Compound, Symmetry, System, experiment, Theory, Remark, Result
TiVSi4(110) surface, F222, 8.1 Å film, -, DFT (r2SCAN), -, vacuum work function 4.14 eV
ScIn2AlO6, R3, "neutral v_In defect (site 2 of 2), 40-atom cell, from the pure elements", -, revPBE, doubtful: it includes the strain energy of another functional's geometry, formation energy 7.34 eV
Ti2MnCo, P4/mmm, -, -, DFT (PBE), without LO-TO splitting, highest-frequency Γ mode without LO–TO splitting 348 cm⁻¹
PbSnS2(010) surface, Amm2, 6.1 Å film, bulk PbSnS2 (Pnma): optical gap 1.05 eV, HSE06@PBE, -, calculated E_gap 1.35 eV
ordered Sn0.125Si0.375Ge0.5, Cm, "neutral v_Ge defect (site 8 of 8), 48-atom cell", -, vdW-DF-cx, -, total magnetization of the cell 0.002 μB; largest on-site spin moment 0.000 μB
SnSi4C5, Cm, "B substituting for C (site 3 of 5), 1 in 15", -, DFT-LDA, doubtful: it includes the strain energy of another functional's geometry, substitutional energy 1.27 eV
GaAlNAs(11-20) surface, R3m, 5.3 Å film, -, r2SCAN+rVV10, -, calculated E_gap 0.83 eV
Ti5Ge3, P63/mcm, "Ta_Ti defect (8-fold site), 1 in 20", -, RPBE, -, electronic density of states near the Fermi level (within about 0.4 eV) 0.701 states/eV per atom
Bi2Te2Se, R3m, "nanosheet, 2 layers", -, DFT (r2SCAN), doubtful, electron affinity (EA) 4.15 eV
SnPt2S2Se4, C2, -, -, DFT-LDA, doubtful, electron band mass 0.67 m0
VGe2Sb(11-20) surface, R3m, 5.4 Å film, -, PET-OMat-S (machine-learned potential), -, surface energy per unit area 0.58 J/m^2
niobium (Nb), -, "(110) face, 9.3 Å film", work function 4.63 eV ((110) face), DFT (PBE), -, vacuum work function 4.53 eV
zinc metavanadate (ZnV2O6), C2, "Mo_V defect, 1 in 8", -, DFT (PBE), -, substitutional energy 1.81 eV
ScTiN2(010) surface, Pmmn, 6.6 Å film, -, DFT (PBE), -, vacuum work function 2.73 eV
tausonite (strontium titanate), -, "N_O defect, 1 in 24", "undoped SrTiO3 (cubic perovskite, Pm-3m): band gap 3.2 eV", DFT (PBE), -, calculated largest energy gap near the Fermi level 1.193 eV; calculated energy of the lowest unoccupied state relative to the highest occupied state 0.000 eV
Mg3Se2S, Cmc21, -, -, DFT (PBEsol), -, electron band mass 0.21 m0